Computed values

According to LAK, TiRh [R-3m] has a heat of formation of -0.52 eV/atom. In experiments on TiRh (phase not stated), the formation enthalpy is -143 kJ/mol (calorimetry at 1400 K, high-temperature mixing calorimetry).

At the GGA-PBE level, ScAlN2 [P3m1] shows an elastic stiffness c33 of 196.5 GPa and an elastic stiffness c44 of 67.25 GPa.

At the WC level, SnF2 [Fm-3m] (on the lattice of PbF2) shows a calculated direct band gap of 3.353 eV.

According to GGA-PBEsol, AlCuO<sub>2</sub> [P6<sub>3</sub>/mmc] (at the lattice parameters of ScCuO<sub>2</sub>) has a calculated direct band gap of 1.775 eV.

At the DFT-LDA level, MnRhGe [P-62m] shows a net magnetization of 1.25 μ_B/atom.

At the PBEsol+D3 level, KAuSeO6 [P312] shows a heat of formation of -0.64 eV/atom.

According to r²SCAN, Zr<sub>3</sub>Al<sub>3</sub>C<sub>5</sub> [P6<sub>3</sub>/mmc] has a unit-cell parameter a of 3.348 Å, a unit cell dimension c of 27.62 Å, a crystal density of 5.135 g/cm^3 and a mean nearest-neighbour distance of 2.143 Å. When it is measured, a = 3.347, c = 27.642 Å (powder, X-ray diffraction) and the density is 5.02 g/cm³ (ceramic).

According to PBE0@PBE, In<sub>2</sub>AlP<sub>2</sub>Sb [Imm2] (+1% uniaxial strain parallel to [001]) has a calculated bandgap energy of 1.55 eV.

At the rev-vdW-DF2 level, Na<sub>3</sub>BN<sub>2</sub> [P2<sub>1</sub>/c] shows a calculated bandgap energy of 1.69 eV.

At the optB88-vdW level, Y3GaAl2N6 [P3m1] shows a calculated bandgap energy of 1.43 eV.

At the SevenNet-0 (machine-learned potential) level, CrFe3Ge8 [C222] (remark: doubtful: it relaxed to a cell whose proportions differ from the given one's by over 8%) shows a lowest Γ-point phonon frequency excluding acoustic modes (imaginary reported as negative) of -34.06 cm^-1.

According to GGA-PBEsol, TiGe<sub>3</sub>O<sub>8</sub> [Immm] (remark: doubtful) has an electron effective mass m* of 1.18 m₀.

According to Vashishta (force field), high quartz (SiO<sub>2</sub>) has a lowest Γ-point phonon frequency excluding acoustic modes (imaginary reported as negative) of -101.0 cm^-1.

At the GGA-PBE level, BaPbO<sub>2</sub>S [P4/mmm] (at 10 GPa) shows a unit-cell parameter a of 4.296 Å, a unit cell dimension c of 4.991 Å, a crystal density of 7.364 g/cm^3, a mean nearest-neighbour distance of 2.396 Å and an average nearest-neighbor distance at the 4-coordinate Pb site of 2.148 Å.

According to MACE-MPA-0 (machine-learned potential), TiHf<sub>2</sub>NbSi<sub>4</sub> [Pmmm] (remark: without LO-TO splitting) has a maximum zone-center phonon frequency (no LO-TO splitting) of 365 cm^-1.

At the DFT-LDA level, WPtS<sub>4</sub> [P2/m] shows an atomic volume of 17.4 Å3/atom.

According to WC, TiMoN<sub>2</sub> [P-3m1] (at the lattice parameters of HfMoN<sub>2</sub>) has a D(E) averaged from about 0.2 eV below to about 0.2 eV above E<sub>F</sub> of 0.311 states/eV per atom.

At the PBE+U level, Rb<sub>2</sub>NiGe<sub>2</sub>O<sub>6</sub> [C222<sub>1</sub>] shows a unit-cell parameter a of 6.668 Å, a lattice parameter b of 10.22 Å and a unit cell dimension c of 11.01 Å.

At the r²SCAN level, Ru<sub>2</sub>NbVN<sub>4</sub> [Cm] shows an atomic volume of 9.9 Å3/atom.

At the Stillinger-Weber (force field) level, CdZn<sub>4</sub>S<sub>5</sub> [I-4m2] shows an isotropic shear modulus μ (Hill approximation) of 26.15 GPa, a Hill Young's modulus E<sub>H</sub> of 70.30 GPa, an elastic stiffness c11 of 120.8 GPa, an elastic stiffness c12 of 49.03 GPa, an elastic stiffness c13 of 58.07 GPa and an elastic stiffness c33 of 104.1 GPa.

At the GGA-PBEsol level, Y<sub>2</sub>Si<sub>2</sub>O<sub>5</sub>Se<sub>2</sub> [I4/mmm] (at 4 GPa) shows a unit-cell parameter a of 3.515 Å, a unit cell dimension c of 23.85 Å, a crystal density of 5.320 g/cm^3, a mean nearest-neighbour distance of 2.027 Å and an average nearest-neighbor distance at the 5-coordinate Si site of 1.770 Å.

At the PET-OMat-S (machine-learned potential) level, ZnInGaTe4 [C2] (+3% biaxial strain in the (001) plane) shows an E<sub>strained</sub> − E<sub>unstrained</sub> of 11.06 meV/atom and an average in-plane stress (tensile positive) of 1.659 GPa.

According to GGA-PBE, FeCdIn<sub>8</sub> [C222] has a net magnetization of 0.17 μ_B/atom.

According to r²SCAN, InBiF<sub>4</sub> [Cmmm] has an electron effective mass m* of 0.70 m₀.